Compound & Space group & Functional & Remark & Result & observed \\
\hline
Sr$_{2}$Zn$_{2}$O$_{2}$TeS & P3m1 & DFT-r2SCAN & - & band-gap shift per unit pressure 38.2 meV/GPa; theoretical volume deformation potential of the band gap a$_{V}$ -2.23 eV; theoretical derivative of the smallest direct gap with respect to ln V -2.23 eV; bulk modulus 58.4 GPa & - \\
Ni$_{5}$(PO$_{4}$)$_{4}$ & P$\bar{1}$ & r²SCAN+U & - & band-gap shift per unit pressure 29.8 meV/GPa; theoretical volume deformation potential of the band gap a$_{V}$ -2.17 eV; theoretical derivative of the smallest direct gap with respect to ln V -1.82 eV; logarithmic volume derivative of the magnetic moment 0.70; bulk modulus 72.8 GPa & - \\
LaMg$_{3}$As$_{3}$ & P6$_{3}$/mmc & r²SCAN+rVV10 & - & band-gap shift per unit pressure -31.9 meV/GPa; theoretical volume deformation potential of the band gap a$_{V}$ 1.87 eV; theoretical derivative of the smallest direct gap with respect to ln V 1.73 eV; bulk modulus 58.6 GPa & - \\
SrPdIrO6 & P-31c & DFT-r2SCAN & - & band-gap shift per unit pressure -1.5 meV/GPa; theoretical volume deformation potential of the band gap a$_{V}$ 0.14 eV; theoretical derivative of the smallest direct gap with respect to ln V -0.09 eV; logarithmic volume derivative of the magnetic moment 0.13; bulk modulus 95.2 GPa & - \\
Y2Ag2TeSe3 & Cm & r²SCAN+rVV10 & - & band-gap shift per unit pressure -16.4 meV/GPa; theoretical volume deformation potential of the band gap a$_{V}$ 0.94 eV; theoretical derivative of the smallest direct gap with respect to ln V 0.94 eV; bulk modulus 57.5 GPa & - \\
ErCuW$_{2}$O$_{8}$ & P$\bar{1}$ & DFT-r2SCAN & 4f levels left out & band-gap shift per unit pressure -40.9 meV/GPa; theoretical volume deformation potential of the band gap a$_{V}$ 3.69 eV; theoretical derivative of the smallest direct gap with respect to ln V 3.39 eV; bulk modulus 90.1 GPa & - \\
GaAlO3 & R32 & DFT-r2SCAN & - & band-gap shift per unit pressure 47.1 meV/GPa; theoretical volume deformation potential of the band gap a$_{V}$ -11.6 eV; theoretical derivative of the smallest direct gap with respect to ln V -12.1 eV; bulk modulus 246 GPa & - \\
Na$_{2}$Mg$_{2}$(C$_{2}$O$_{4}$)$_{3}$·2H$_{2}$O & P2$_{1}$/c & r²SCAN+rVV10 & - & band-gap shift per unit pressure -13.0 meV/GPa; theoretical volume deformation potential of the band gap a$_{V}$ 0.34 eV; theoretical derivative of the smallest direct gap with respect to ln V 0.39 eV; bulk modulus 26.3 GPa & - \\
Ca$_{2}$AlGeP & P2$_{1}$/m & DFT-r2SCAN & - & band-gap shift per unit pressure -21.7 meV/GPa; theoretical volume deformation potential of the band gap a$_{V}$ 1.17 eV; theoretical derivative of the smallest direct gap with respect to ln V 1.17 eV; bulk modulus 53.8 GPa & - \\
Cs$_{2}$SrPa$_{2}$O$_{7}$ & I4/mmm & DFT-r2SCAN & - & band-gap shift per unit pressure -4.0 meV/GPa; theoretical volume deformation potential of the band gap a$_{V}$ 0.25 eV; theoretical derivative of the smallest direct gap with respect to ln V 0.42 eV; bulk modulus 62.7 GPa & - \\
Pr$_{2}$SnS$_{5}$ & Pbam & DFT-r2SCAN & 4f levels left out & band-gap shift per unit pressure 6.1 meV/GPa; theoretical volume deformation potential of the band gap a$_{V}$ -0.42 eV; theoretical derivative of the smallest direct gap with respect to ln V -1.91 eV; bulk modulus 69.7 GPa & - \\
V(SH)S & P2$_{1}$/m & r²SCAN+rVV10 & - & band-gap shift per unit pressure -6.9 meV/GPa; theoretical volume deformation potential of the band gap a$_{V}$ 0.24 eV; theoretical derivative of the smallest direct gap with respect to ln V 0.08 eV; logarithmic volume derivative of the magnetic moment 0.20; bulk modulus 34.6 GPa & - \\
GdYH$_{2}$I$_{4}$ & P$\bar{6}$m2 & r²SCAN+rVV10 & - & band-gap shift per unit pressure -25.7 meV/GPa; theoretical volume deformation potential of the band gap a$_{V}$ 0.60 eV; theoretical derivative of the smallest direct gap with respect to ln V 0.53 eV; logarithmic volume derivative of the magnetic moment 0.00; bulk modulus 23.1 GPa & - \\
KY(NH2)4 & C2/c & DFT-r2SCAN & - & band-gap shift per unit pressure 186 meV/GPa; theoretical volume deformation potential of the band gap a$_{V}$ -3.22 eV; theoretical derivative of the smallest direct gap with respect to ln V -2.72 eV; bulk modulus 17.3 GPa & - \\
Ga5As3Se3 & Pmm2 & r²SCAN+rVV10 & - & band-gap shift per unit pressure 71.3 meV/GPa; theoretical volume deformation potential of the band gap a$_{V}$ -3.84 eV; theoretical derivative of the smallest direct gap with respect to ln V -3.85 eV; bulk modulus 53.9 GPa & - \\
ZnPtF$_{6}$ & R$\bar{3}$ & DFT-r2SCAN & - & band-gap shift per unit pressure 54.8 meV/GPa; theoretical volume deformation potential of the band gap a$_{V}$ -2.13 eV; theoretical derivative of the smallest direct gap with respect to ln V -2.13 eV; bulk modulus 38.9 GPa & - \\
K$_{2}$CO$_{3}$ & P2$_{1}$/c & DFT-r2SCAN & - & band-gap shift per unit pressure 245 meV/GPa; theoretical volume deformation potential of the band gap a$_{V}$ -6.30 eV; theoretical derivative of the smallest direct gap with respect to ln V -6.53 eV; bulk modulus 25.7 GPa & - \\
defect chalcopyrite CdIn2Te4 & I-4 & r²SCAN+rVV10 & - & band-gap shift per unit pressure 23.1 meV/GPa; theoretical volume deformation potential of the band gap a$_{V}$ -0.66 eV; theoretical derivative of the smallest direct gap with respect to ln V -0.66 eV; bulk modulus 28.6 GPa & - \\
MnSnGeO$_{5}$ & C2/c & r²SCAN+U & - & band-gap shift per unit pressure -23.6 meV/GPa; theoretical volume deformation potential of the band gap a$_{V}$ 2.17 eV; logarithmic volume derivative of the magnetic moment 0.04; bulk modulus 91.8 GPa & - \\
Y$_{2}$O$_{3}$ & R$\bar{3}$c & DFT-r2SCAN & - & band-gap shift per unit pressure 2.9 meV/GPa; theoretical volume deformation potential of the band gap a$_{V}$ -0.41 eV; theoretical derivative of the smallest direct gap with respect to ln V -1.29 eV; bulk modulus 143 GPa & Y2O3 (C-type cubic bixbyite, Ia-3): bulk modulus = 147 GPa (powder, high-pressure XRD) \\
La$_{2}$AgGaS$_{5}$ & Cmc2$_{1}$ & DFT-r2SCAN & - & band-gap shift per unit pressure -21.0 meV/GPa; theoretical volume deformation potential of the band gap a$_{V}$ 1.35 eV; theoretical derivative of the smallest direct gap with respect to ln V 1.61 eV; bulk modulus 64.2 GPa & - \\
NaS$_{2}$ & I$\bar{4}$2d & DFT-r2SCAN & - & band-gap shift per unit pressure -26.6 meV/GPa; theoretical volume deformation potential of the band gap a$_{V}$ 0.60 eV; theoretical derivative of the smallest direct gap with respect to ln V 0.23 eV; bulk modulus 22.7 GPa & - \\
InAsSe$_{3}$ & C2/m & r²SCAN+rVV10 & - & band-gap shift per unit pressure 49.3 meV/GPa; theoretical volume deformation potential of the band gap a$_{V}$ -0.80 eV; theoretical derivative of the smallest direct gap with respect to ln V -0.80 eV; bulk modulus 16.3 GPa & - \\
AgInSiS4 & I-4 & DFT-r2SCAN & - & band-gap shift per unit pressure 96.5 meV/GPa; theoretical volume deformation potential of the band gap a$_{V}$ -3.60 eV; theoretical derivative of the smallest direct gap with respect to ln V -1.63 eV; bulk modulus 37.4 GPa & - \\